Computed values

At the DFT-r2SCAN level, YScW10 [C2/m] shows a computed band gap of 0.00 eV.
According to r2SCAN+rVV10, Hg3TeS2 [C2] has an E_f of -0.22 eV per atom.
According to DFT-PBEsol, AgCuHgGeSe4 [I-4] (+0.5% biaxial strain in the (100) plane) has a lowest Γ-point phonon frequency excluding acoustic modes (imaginary reported as negative) of 25.64 cm⁻¹.
At the DFT-PBEsol level, Pb5SSe3Te [I4mm] (-2.25% uniaxial strain along [001]) shows a strain energy per atom of 4.582 meV/atom and a uniaxial tensile stress (negative in compression) of -2.634 GPa.
According to DFT-PBEsol, sodium peroxide (NaO) [P6_3/mmc] (at 3 gigapascals) (remark: without LO-TO splitting) has a highest-frequency Γ mode without LO–TO splitting of 794 cm⁻¹. As measured, NaO (P-62m) at ambient pressure has a highest zone-centre phonon of 793 cm⁻¹ (powder, Raman spectroscopy).
At the evGW@r2SCAN level, Li3BrICl [Cc] (+0.75% (100) biaxial strain) shows a computed band gap of 7.60 eV.
According to GW (G₀W₀@HSE06), Na2LiS3 [Cm] has a computed band gap of 4.15 eV.
At the DFT-PBEsol level, Ca2CoNiIn4 [Amm2] (cell parameters taken from Ca2NiAuIn4) (remark: without LO-TO splitting) shows a highest-frequency Γ mode without LO–TO splitting of 178 cm⁻¹.
According to SOGGA, Zr4AgAl3 [Pmmm] has a density of electronic states g(E) within roughly 0.2 eV on either side of the Fermi level of 0.769 states/eV per atom.
At the DFT (LDA) level, LuCoIrGe2 [I-4m2] (-1.5% biaxial strain in the (001) plane) shows a density of electronic states g(E) within roughly 0.2 eV on either side of the Fermi level of 0.421 states/eV per atom.
At the DFT-r2SCAN level, ordered Cd0.2Zn0.8O [R3m] (+3% biaxial strain parallel to (0001), zero out-of-plane strain) shows a computed band gap of 0.64 eV.
According to DFT-r2SCAN, ScGaAlN3 [P3m1] (uniaxial strain ε = +0.5% along [1-100]) has a lowest Γ-point phonon frequency excluding acoustic modes (imaginary reported as negative) of 135.4 cm⁻¹, a mean κ_lat (T = 300 K) of 10.35 W/m·K, a κ_lat ⊥ c at 300 K of 11.37 W/m·K, a lattice contribution to the c-axis thermal conductivity at 300 K of 8.306 W/m·K and a mean κ_lat of the monoisotopic crystal at T = 300 K of 10.38 W/m·K.